Calculated properties

MnO2 (manganese dioxide) (Pnnm) (+0.5% biaxial strain in the (001) plane) was studied in PET-OMat-S (machine-learned potential), where its volume per atom equals 9.8 Å^3/atom. Experiment gives unstrained MnO2 (P42/mnm) a volume of 9.30 Å³/atom (diffraction).

Within r2SCAN, Rb2PtF5 (P4/mmm) is found to have a volume per atom of 19.6 Å^3/atom.

Cu6Pd2Sn3Sb (Pmm2) was studied in HSE06, where its volume per atom equals 17.6 Å^3/atom.

BaSrZr2O6 (Amm2) (-1% biaxial strain in the (100) plane) was studied in SevenNet-0+D3(BJ) (machine-learned potential), where its volume per atom equals 14.7 Å^3/atom.

Mg2Zr2Sc (I4/mmm) was studied in SevenNet-0 (machine-learned potential) (remark: doubtful: it relaxed to a cell whose proportions differ from the given one's by over 8%), where its volume per atom equals 23.1 Å^3/atom.

Mn4NiAl5 (P4/mmm) (+1% biaxial strain in the (100) plane) was studied in r2SCAN, where its volume per atom equals 13.3 Å^3/atom.

TlScO2 (Ima2) was studied in HSE06, where its volume per atom equals 18.3 Å^3/atom.

GaAl2Te3 (C2/m) was studied in rev-vdW-DF2, where its volume per atom equals 31.1 Å^3/atom.

Within r2SCAN+rVV10, Ta4Al23 (P63/mmc) is found to have a volume per atom of 17.0 Å^3/atom.

AlB4P5 (R3m) was studied in r2SCAN, where its volume per atom equals 13.2 Å^3/atom.

Ti2NbMo5 (P4_2/mmc) was studied in r2SCAN, where its volume per atom equals 15.9 Å^3/atom.

Mg4ZnSeTe4 (I-4m2) was studied in PBEsol, where its volume per atom equals 30.7 Å^3/atom.